BaSe3 (P-421m): theory against experiment

Lattice constant a. Measurements give 7.28 Å (powder, Guinier X-ray diffraction) and 7.287 Å (single crystal, single-crystal X-ray diffraction). Calculations give 7.356 Å with r2SCAN and 7.219 Å with PBEsol.